## LiHgC12 in P6/mmm
GFN1-xTB (tight binding) results
remark: without LO-TO splitting
ω_max(Γ): 1427 1/cm

## CrWN2 in Pmm2, -2% uniaxial deformation along [010]
r2SCAN results
DOS near EF (about ±0.2 eV): 0.614 states/eV per atom
mean Fermi velocity ⟨vF⟩: 3.323 10⁵ m/s
total energy per atom referenced to zero strain: 8.042 meV per atom
stress along the uniaxial loading direction (positive for tension): -13.95 GPa

## L12 Pd3Pt, using the Pd3Fe cell parameters
PBE results
bulk modulus B0: 237 GPa

## CsSn2AsBr2 in P-6m2
PBE results
calculated VBM–CBM gap: 0.00 eV

## BiSb3SeTe5 in Cm, under biaxial strain of +2.4% in the (100) plane, other dimensions fixed
HSE06@PBE results
remark: doubtful: the step to a band edge, which was taken from another method's bands, may not hold here
calculated VBM–CBM gap: 0.00 eV

## In4Al2As3Sb3 in P3m1, +0.8% uniaxial deformation along [11-20]
PBEsol results
V/N: 29.7 Å³/atom

## Ga2AlN3 in Cm
PBE+D3(BJ) results
remark: doubtful: it includes the strain energy of another functional's geometry
enthalpy of formation: -0.86 eV atom⁻¹

## AgCoSn in I4/mmm
PET-OMat-S (machine-learned potential) results
enthalpy of formation: 0.20 eV atom⁻¹

## MnFe2Co in C2/m
MEAM (force field) results
Hill-averaged shear modulus GH: 68.62 GPa
Hill-averaged Young's modulus: 182.7 GPa
Poisson's ratio νH in the Hill approximation: 0.331
polycrystalline P-wave velocity: 5.825 km s⁻¹
S-wave velocity of the polycrystalline material: 2.926 km s⁻¹
ΘD (elastic): 430.5 K

## rutile-type silica, under +2.4% shear between [001] and [100]
PBE results
remark: without LO-TO splitting
ω_max(Γ): 906 1/cm
expt.: unstrained SiO2 (rutile (stishovite), P42/mnm): highest zone-centre phonon = 967 cm⁻¹ (Raman scattering)

## GaAl2N3 in P-3m1, biaxial ε∥ = +2.4%, (0001) plane
PBE results
V/N: 9.3 Å³/atom

## PdNi in R-3m
PBE results
net magnetic moment μ: 0.54 Bohr magnetons per atom

## ordered GaP0.5As0.5 in P3m1
PBEsol results
V/N: 21.3 Å³/atom

## TaNiIn2 in I4/mmm
PBE results
remark: doubtful: it includes the strain energy of another functional's geometry
enthalpy of formation: 0.40 eV atom⁻¹

## HfWVC3 in P-3m1, P-3m1 ordered phase, 0% dissimilar pairs
RPBE results
remark: doubtful: it includes the strain energy of another functional's geometry
energy difference ΔE with respect to the P3m1 ordered configuration: 18.82 meV per atom

## ordered Ge0.5Si0.5O2 in Cmmm
r2SCAN results
static dielectric constant ε0: 11.8

## AgSn3 in Pm-3m, under +3% shear between [001] and [110]
PBEsol results
mean Fermi velocity ⟨vF⟩: 8.156 10⁵ m/s

## rock-salt lithium chloride, uniaxial [001] strain of +1.6%, laterally clamped
HSE06@PBE results
calculated VBM–CBM gap: 7.75 eV
expt.: unstrained LiCl (NaCl structure, Fm-3m): band gap = 9.4 eV

## YBi2O4Cl in P4/mmm
PBE results
unit cell dimension a: 3.895 Å
c-axis length: 9.084 Å
density ρ: 7.304 g/cm³
average nearest-neighbour interatomic distance: 2.414 Å
expt.: a = 3.849, c = 8.885 Å (diffraction)

## rock-salt aluminum nitride
PBE results
bulk modulus B0: 252 GPa
expt.: bulk modulus = 221 GPa (rock-salt, high-pressure phase, zero-pressure value, energy-dispersive XRD)

## Nb4Se5Te3 in P3m1
PBE+D3(BJ) results
remark: doubtful
DOS near EF (about ±0.4 eV): 0.777 states/eV per atom

## Be2TaVGa2 in P-6m2
MACE-MPA-0 (machine-learned potential) results
Hill-averaged shear modulus GH: 101.6 GPa
Hill-averaged Young's modulus: 251.2 GPa
elastic stiffness c11: 297.7 GPa
elastic stiffness c12: 75.86 GPa
elastic stiffness c13: 123.3 GPa
elastic stiffness c33: 199.6 GPa

## Pb2NbZrO6 in P4/mmm, biaxial ε∥ = +1%, (001) plane
r2SCAN results
V/N: 14.1 Å³/atom

## B2AsSb in P-4m2, biaxial ε∥ = -1%, (001) plane
PBE results
remark: without LO-TO splitting
ω_max(Γ): 669 1/cm